{"formula": "HfS3Se3Zr2", "sg": "#1", "xc": "MACE-MPA-0+D3(BJ) (machine-learned potential)", "remark": "without LO-TO splitting", "ω_max(Γ) [1/cm]": 301}
{"formula": "HfNb2S8Sn", "sg": "#10", "xc": "rVV10", "remark": "without LO-TO splitting", "ω_max(Γ) [1/cm]": 333}
{"formula": "Al3As2N", "sg": "#119", "case": "under an applied pressure of 4 GPa", "xc": "r²SCAN", "remark": "without LO-TO splitting", "ω_max(Γ) [1/cm]": 529}
{"formula": "Cl2FHgTl", "sg": "#11", "xc": "rVV10", "remark": "without LO-TO splitting", "ω_max(Γ) [1/cm]": 288}
{"formula": "HfZrZnIn", "sg": "I4/mmm", "case": "at 15 GPa", "xc": "HSE06", "remark": "without LO-TO splitting", "ω_max(Γ) [1/cm]": 244}
{"formula": "L12 Fe3Ge", "case": "-1.6% (001) biaxial strain", "xc": "r²SCAN", "remark": "without LO-TO splitting", "ω_max(Γ) [1/cm]": 309}
{"formula": "BrH3O", "sg": "#160", "xc": "r2SCAN+D3(BJ)", "remark": "without LO-TO splitting", "ω_max(Γ) [1/cm]": 2975}
{"formula": "ZrMo3C2N2", "sg": "Pmmm", "xc": "PET-OMAD-S (machine-learned potential)", "remark": "without LO-TO splitting", "ω_max(Γ) [1/cm]": 657}
{"formula": "MoV5", "sg": "#164", "xc": "r²SCAN", "remark": "without LO-TO splitting", "ω_max(Γ) [1/cm]": 283}
{"formula": "Pb2SnS2Se", "sg": "P3m1", "xc": "LDA", "remark": "without LO-TO splitting", "ω_max(Γ) [1/cm]": 233}
{"formula": "BiCO3", "sg": "#166", "xc": "HSE06+D3", "remark": "without LO-TO splitting", "ω_max(Γ) [1/cm]": 1538}
{"formula": "Pb3O4", "sg": "Pbam", "case": "+4.5% uniaxial strain along [010], other dimensions held", "xc": "r²SCAN", "remark": "without LO-TO splitting", "ω_max(Γ) [1/cm]": 500, "expt.": "unstrained Pb3O4 (minium, P42/mbc): highest zone-centre phonon = 548 cm⁻¹ (powder, 295 K, micro-Raman)"}
{"formula": "Fr2MnI2Cl4", "sg": "I4/mmm", "case": "+1% biaxial strain in the (001) plane", "xc": "r²SCAN", "remark": "without LO-TO splitting", "ω_max(Γ) [1/cm]": 359}
{"formula": "stannite Ag2CdSe4Sn", "case": "+4.5% biaxial (110) strain at constant perpendicular cell length", "xc": "PET-OMat-S (machine-learned potential)", "remark": "without LO-TO splitting", "ω_max(Γ) [1/cm]": 191}
{"formula": "LiMgCuSn", "sg": "F-43m", "xc": "PBEsol", "remark": "without LO-TO splitting", "ω_max(Γ) [1/cm]": 351}
{"formula": "ordered Cd0.4Zn0.6S0.6Se0.4", "sg": "#160", "xc": "PET-MAD-S 1.6 (machine-learned potential)", "remark": "without LO-TO splitting", "ω_max(Γ) [1/cm]": 320}
{"formula": "YMg5Pd3Zn3", "sg": "Imm2", "xc": "r²SCAN", "remark": "without LO-TO splitting", "ω_max(Γ) [1/cm]": 281}
{"formula": "AcO6SSc", "sg": "#149", "xc": "PBEsol", "remark": "without LO-TO splitting", "ω_max(Γ) [1/cm]": 733}
{"formula": "Co3Cu", "sg": "#139", "xc": "PBEsol", "remark": "without LO-TO splitting", "ω_max(Γ) [1/cm]": 273}
{"formula": "BiInO8Ta2", "sg": "#2", "xc": "MACE-MPA-0 (machine-learned potential)", "remark": "without LO-TO splitting", "ω_max(Γ) [1/cm]": 831}
{"formula": "ordered CdSe0.25Te0.75", "sg": "#25", "xc": "r²SCAN", "remark": "without LO-TO splitting", "ω_max(Γ) [1/cm]": 173}
{"formula": "FePtCoNi5", "sg": "P4/mmm", "xc": "r²SCAN", "remark": "without LO-TO splitting", "ω_max(Γ) [1/cm]": 279}
{"formula": "FeNbV", "sg": "#74", "xc": "PET-OMat-S (machine-learned potential)", "remark": "without LO-TO splitting", "ω_max(Γ) [1/cm]": 361}
{"formula": "osmium disilicide (OsSi2)", "sg": "#123", "xc": "HSE06", "remark": "without LO-TO splitting", "ω_max(Γ) [1/cm]": 595}
{"formula": "InSc2Zr", "sg": "#123", "xc": "AM05", "remark": "without LO-TO splitting", "ω_max(Γ) [1/cm]": 214}
{"formula": "ordered AlP0.6Sb0.4", "sg": "#160", "case": "-4.5% (10-10) biaxial strain", "xc": "r²SCAN", "remark": "without LO-TO splitting", "ω_max(Γ) [1/cm]": 473}
{"formula": "AuIn2SbTe2", "sg": "I-4m2", "xc": "rVV10", "remark": "without LO-TO splitting", "ω_max(Γ) [1/cm]": 165}
{"formula": "Al5As4Sb", "sg": "R3m", "case": "on the lattice of Ga5As4Sb", "xc": "PBEsol", "remark": "without LO-TO splitting", "ω_max(Γ) [1/cm]": 383}
{"formula": "AsLiRhY", "sg": "#216", "xc": "PBEsol", "remark": "without LO-TO splitting", "ω_max(Γ) [1/cm]": 345}
{"formula": "ordered Rb2S0.5Se0.5", "sg": "#123", "xc": "PET-MAD-S 1.6+D3(BJ) (machine-learned potential)", "remark": "without LO-TO splitting", "ω_max(Γ) [1/cm]": 167}
{"formula": "AgSr2Zn", "sg": "#225", "xc": "MACE-MPA-0 (machine-learned potential)", "remark": "without LO-TO splitting", "ω_max(Γ) [1/cm]": 106}
{"formula": "NaKTe", "sg": "F-43m", "xc": "PBEsol", "remark": "without LO-TO splitting", "ω_max(Γ) [1/cm]": 135}